Formula	Space group	Case	measured	Theory	Average volume per atom [A^3/atom]
TiAuZnGa	Pmmm, #47	-	-	optB86b-vdW	15.7
MgZn4S3Te2	I-4m2	-	-	r2SCAN	23.7
BaSm2O3	P-3m1	-	-	r2SCAN	17.4
CaAu2Si2	I4/mmm, #139	-	volume 18.70 Å³/atom (diffraction)	HSEsol	18.4
Rh	P63/mmc	-	Rh (Fm-3m): volume 13.75 Å³/atom (diffraction)	LDA+SOC	13.3
ZnP2Te	R3m	-	-	SCAN+rVV10	21.5
AlGa3O4F4	P-6m2, #187	-	-	vdW-DF2	12.2
chalcopyrite ZnGeAs2	I-42d, #122	(110)-plane biaxial strain: +3.6%	unstrained ZnGeAs2 (I-42d): volume 22.40 Å³/atom (diffraction)	r2SCAN	23.8
Cs2HgGeSe4	I-42m	-	-	WC	31.7
HfPt3S8	P-3m1, #164	-	-	optB88-vdW	20.0
Pb5Sn3	R3m, #160	-	-	r²SCAN+rVV10	38.8
HfTaPt4	Cmmm, #65	-	-	r2SCAN	16.6